* PbSe<sub>2</sub>O<sub>5</sub> (P2<sub>1</sub>/c): PBEsol atomic volume 15 Å^3/atom [lab value: volume = 15.58 Å³/atom (295 K, diffraction)]
* Mn2GaSi (Pmn21), no spin: PBE atomic volume 12 Å^3/atom